Computed values

crystal; space group; system; theory; remark; result; lab value
HfSTe; -; V(Te)^× in a sheet, in-plane strain ε_xx = ε_yy = +2.4%, 36 atoms per cell, elemental reference states; DFT (PBEsol); -; defect formation energy 2.26 eV; -
Cr2MoSi6; C222; (001) facet, film 19.3 angstroms in thickness; PET-OMat-S (machine-learned potential); -; surface energy 1.64 J m⁻²; -
In2NP; P3m1; (11-20) surface, 7.6 Å film; PBE+D3(BJ); -; electron affinity χ 4.55 eV; -
Bi2GeTe4; R3m; two-dimensional (2D) nanosheet, layer count 1; r2SCAN+rVV10; doubtful; IP 5.51 eV; -
IrO4Ti; Cmmm; H(i)^×, 24-atom host supercell; r2SCAN meta-GGA; -; largest displacement of a host atom 0.222 Å; -
Ca2HfZrS6; R3; neutral Zr interstitial, 30-atom cell; DFT-LDA; -; "calculated largest spacing between adjacent energy levels near the Fermi level 0.846 eV; calculated energy separation between the highest filled and lowest empty states 0.000 eV"; -
InP2S7Tl; C2; V(S)^× (site 2 of 4), 33-atom host supercell; HSE03; doubtful: the step to a band edge, which was taken from another method's bands, may not hold here; "calculated largest spacing between adjacent energy levels near the Fermi level 2.387 eV; calculated energy separation between the highest filled and lowest empty states 2.387 eV"; -
AuGaTe2; P3m1; -; DFT-LDA; -; atomic volume 29.3 A^3/atom; -
Al2InN2P; P3m1; C(N) (next to 3 Al and 1 In), 12.5% C doping; r2SCAN meta-GGA; -; near-Fermi-level density of states (DOS, window half-width ≈ 0.4 eV) 0.084 states/eV per atom; -
SrCa2F6; I4/mmm; (100) surface, 7.8 Å film; DFT-LDA; -; electron affinity χ 1.30 eV; -
CdHg4S5; Imm2; (100) facet, film 8.3 angstroms in thickness; r2SCAN meta-GGA; -; electron affinity χ 4.70 eV; -
O2Ti(B); -; (001) facet, film 6.3 angstroms in thickness; SevenNet-l3i5 (machine-learned potential); -; surface energy 0.41 J m⁻²; TiO2 (rutile, P42/mnm): mean surface energy 2.2 J/m² (calorimetry)
AlB2N3; I-4m2; -; PET-OMat-S (machine-learned potential); -; atomic volume 7.4 A^3/atom; -
AgCu2Ni; I-4m2; -; MACE-MPA-0 (machine-learned potential); -; atomic volume 13.2 A^3/atom; -
alpha-SiZr; Pnma; -; DFT (PBE); -; near-Fermi-level density of states (DOS, window half-width ≈ 0.2 eV) 0.265 states/eV per atom; -
SeSnTi; P3m1; (11-20) facet, film 5.0 angstroms in thickness; MACE-MPA-0 (machine-learned potential); -; surface energy 0.47 J m⁻²; -
As3GaIn2; I-4m2; Sn(In), 10% Sn doping; DFT (PBE); -; "unit cell dimension a 4.280 Å; c lattice constant 18.27 Å; mean dopant-site bond length (CN = 4) 2.682 Å; relative change in volume per atom 0.968 %"; -
N2SiZn; P3m1; Ge(N) (next to 3 Si and 1 Zn), 1 out of 18; r2SCAN+D3(BJ); doubtful; "total magnetization of the cell 0.340 Bohr magnetons; maximum site-projected spin moment 0.027 Bohr magnetons"; -
Ge; -; (001) facet, hydrogen-terminated film, 8.6 Å thick; HSE06 hybrid DFT; -; IP 5.23 eV; -
orthorhombic PtSi; Pnma; -; DFT (PBEsol); -; atomic volume 14.9 A^3/atom; volume 14.79 Å³/atom (diffraction)
CoIrRu; P3m1; (11-20) facet, film 3.9 angstroms in thickness; DFT-LDA; doubtful; near-Fermi-level density of states (DOS, window half-width ≈ 0.2 eV) 1.590 states/eV per atom; -
GaAlPAs; R3m; Si substituting for Ga, 1 in 7; B3LYP; -; "calculated largest spacing between adjacent energy levels near the Fermi level 1.521 eV; maximum site-projected spin moment 0.062 Bohr magnetons"; -
S4Se4Sn3Ti; R3m; -; DFT (PBEsol); -; ΔE_f -0.56 eV atom⁻¹; -
Pb3Sn2S2Se3; Cm; Bi substituting for Pb (site 1 of 3), 1 in 9; DFT (PBE); doubtful: it includes the strain energy of another functional's geometry; ΔE_sub 0.89 eV; -